First-principles data

[PBEsol+U] CaGe, slab model of the (001) surface, about 8 Å thick, with Sc for the outermost Ca: E_vac − E_F = 3.90 eV
[PET-OMat-S (machine-learned potential)] wurtzite indium antimonide: volume per atom = 36.5 Å^3/atom [expt.: InSb (F-43m): volume = 34.12 Å³/atom (diffraction)]